Computed values

| formula | symmetry | theory | result | measured |
|---|---|---|---|---|
| CoPt3 | P63/mmc | DFT (PBE) | total magnetic moment per atom 0.76 Bohr magnetons per atom | Co0.25Pt0.75 (Pm-3m): saturation moment per atom = 0.7 μB |
| trigonal MnOsF<sub>7</sub> | P3m1, no. 156 | r²SCAN+U | cell volume per atom 16.3 Å^3/atom | - |
| Zr2Mn3Co3Ir2 | R3m | r2SCAN meta-GGA | largest atomic magnetic moment 3.75 Bohr magnetons; saturation magnetic polarisation J<sub>s</sub> 1.16 T; Fermi-level spin polarization magnitude 36 %; FM stabilisation energy against the most favourable competing order 28 meV per magnetic atom | - |
| CsPtBr3 | Pm-3m | r2SCAN meta-GGA | calculated bandgap 0.00 eV | - |
| cubic YbF<sub>2</sub> | - | r²SCAN+rVV10 | calculated density 8.35 g cm⁻³; cohesive energy of the solid 5.41 eV per atom; density of states at the Fermi level 0.473 per eV per atom | density = 7.985 g/cm³ (cubic) |
| orthorhombic ordered Sr<sub>0.25</sub>Ca<sub>0.75</sub>S | Cmmm, no. 65 | HSEsol | calculated min. direct gap 3.22 eV; calculated density 2.96 g cm⁻³; formation energy with respect to competing phases 14 meV/atom | - |
| monoclinic LaB<sub>3</sub>O<sub>6</sub> | P2<sub>1</sub>, no. 4 | r2SCAN meta-GGA | calculated density 5.00 g cm⁻³; formation energy with respect to competing phases 5 meV/atom; cohesive energy of the solid 6.93 eV per atom | LaB3O6 (monoclinic, C2/c): density = 4.18 g/cm³ (single crystal) |
| orthorhombic BaCu<sub>2</sub>TiSe<sub>4</sub> | Ama2, no. 40 | HSEsol | calculated bandgap 2.05 eV | - |
| monoclinic ordered Hf<sub>0.5</sub>Ti<sub>0.5</sub>O<sub>2</sub> | C2/c, no. 15 | r²SCANh | total magnetic moment per atom 0.00 Bohr magnetons per atom | - |
| orthorhombic KNaAg<sub>2</sub>F<sub>5</sub> | Pmc2<sub>1</sub>, no. 26 | r2SCAN meta-GGA | total magnetic moment per atom 0.00 Bohr magnetons per atom | - |
| monoclinic (CO<sub>2</sub>)(Br<sub>2</sub>) | P2<sub>1</sub>/c, no. 14 | r²SCAN+rVV10 | cell volume per atom 22.3 Å^3/atom | - |
| monoclinic KSb<sub>2</sub> | C2/m, no. 12 | r2SCAN meta-GGA | formation energy per atom -0.40 eV per atom | - |